We ran r2SCAN, harmonic on K3GdF6 (P2_1/c) (remark: without LO-TO splitting) and found that its highest-frequency Γ mode without LO–TO splitting is 459 cm⁻¹.
When stibnite antimony(III) sulfide (Pnma) is calculated with DFT-HSE06, the formation enthalpy is -0.26 eV/atom. Experimentally, Sb2S3 (Pnma) has a formation enthalpy of -36 kcal/mol (298 K).
When CaZn2 (Imma) is calculated with rev-vdW-DF2, the volume per atom is 20.7 Å³ per atom.
When rocksalt tin monotelluride (Fm-3m) is calculated with vdW-DF2 (remark: negative for an imaginary frequency, so the structure is unstable in this method; without LO-TO splitting), the highest-frequency Γ mode without LO–TO splitting is -66 cm⁻¹. Experimentally, SnTe (Fm-3m) has a zone-centre TO phonon of 3.2 meV (rock salt, 4 K).
We ran optB88-vdW on C40 chromium disilicide (P6_222) and found that its theoretical minimum direct band gap is 0.52 eV. Experiment gives it a smallest direct gap of 0.67 eV (optical absorption).
We ran vdW-DF2 on gamma-Ag2WO4 (Fd-3m) and found that its formation enthalpy is -1.59 eV/atom. Experimentally, Ag2WO4 (phase not stated) has a formation enthalpy of -221.2 kcal/mol (298 K).
When yttrium tetraboride (P4/mbm) is calculated with PET-MAD (a learned potential that was trained on r2SCAN), at its own relaxed structure and not DFT's, the formation enthalpy is -0.68 eV/atom. Measurements on YB4 (P4/mbm) find a formation enthalpy of -261.7 kJ/mol (UB4 type, 298 K, reaction calorimetry with Pt).
When LiCa3OsO6 (R-3c) is calculated with vdW-DF-cx, the volume per atom is 11.9 Å³ per atom. As measured, it has a volume of 12.17 Å³/atom (290 K, diffraction).
When ZnB12O14(OH)10 (P2_1/c) is calculated with PBE+D3, the lattice parameter along the a axis is 11.553 Å, the b lattice parameter is 8.599 Å, the lattice parameter c is 8.708 Å and the angle between the a and c axes is 102.26 degrees.
When perovskite sodium magnesium trifluoride (Pnma) is calculated with revPBE, the volume per atom is 12.3 Å³ per atom. Measurements on it find a volume of 11.15 Å³/atom (4 K, diffraction).
We ran DFT-HSE06 on CrC6O6 (Pnma) and found that its lattice parameter along the a axis is 12.594 Å, its b lattice parameter is 11.667 Å and its lattice parameter c is 6.734 Å. In experiments on CrC6O6 (Pnma), a = 11.769, b = 11.092, c = 6.332 Å (diffraction, on the paper's own axes).
We ran DFT-PBE on mixed-valence perovskite CsAuI3 and found that its volume per atom is 44.8 Å³ per atom. As measured, it has a volume of 41.49 Å³/atom (297 K, diffraction).
When orthorhombic Sb2Se3 (Pnma) is calculated with RPBE (remark: it relaxed far from the starting structure), the formation enthalpy is -0.24 eV/atom. Experimentally, it has a formation enthalpy of -127 kJ/mol, or -0.263 eV/atom (orthorhombic).
When CaNb2O6 (Pbcn) is calculated with DFT-r2SCAN (remark: of the electrons alone, at long wavelengths), the real part of the refractive index is 2.09 and the linear birefringence is 0.122. In the lab, it shows a refractive index of 2.1 (along b, immersion in S-Se melts).
When europium (Im-3m) is calculated with DFT (LDA), the volume per atom is 34.7 Å³ per atom.
We ran LAK on orthorhombic vanadia (Pmmn) and found that its lattice parameter along the a axis is 3.558 Å, its b lattice parameter is 11.583 Å and its lattice parameter c is 4.359 Å. When it is measured, a = 11.512, b = 4.371, c = 3.564 Å (alpha, orthorhombic layered, Pmnm setting, X-ray diffraction, on the paper's own axes).